First-principles data

[MACE-MPA-0 (machine-learned potential)] PTO (PbTiO3) (Amm2): volume per atom = 13.1 Å³/atom; vs measured: PbTiO3 (P4mm): volume = 12.62 Å³/atom (298 K, diffraction)
[HSE] Cs2SrCdSb2 (P-4m2): calculated band-gap energy = 1.16 eV
[rev-vdW-DF2] Hf2SnS4Te2 (P3m1), -2.4% (0001) biaxial strain: density of states N(E) averaged over approximately EF ± 0.2 eV = 0.388 states/eV per atom, E_strain = 10.36 meV atom⁻¹, mean in-plane stress σ∥ (positive = tensile) = -2.206 GPa
[DFT-LDA] C32H26P2O4 (P-1) (remark: doubtful: it includes the strain energy of another functional's geometry): enthalpy of formation = -0.15 eV/atom
[PBEsol+DMFT] VMoFe (P4/nmm), at the lattice parameters of VCrFe: maximum PM-phase persistent d-shell moment = 0.791 Bohr magnetons, largest instantaneous d-shell magnetic moment = 1.870 Bohr magnetons, mass enhancement m*/m = 1.972
[r²SCAN] Mo3S4Se2, sheet: work function = 5.45 eV
[HSE] powellite (calcium molybdate), -0.8% (100) biaxial strain: conduction-band effective mass = 2.39 m0
[HSE] InAl4PAs4 (Imm2): calculated band-gap energy = 2.00 eV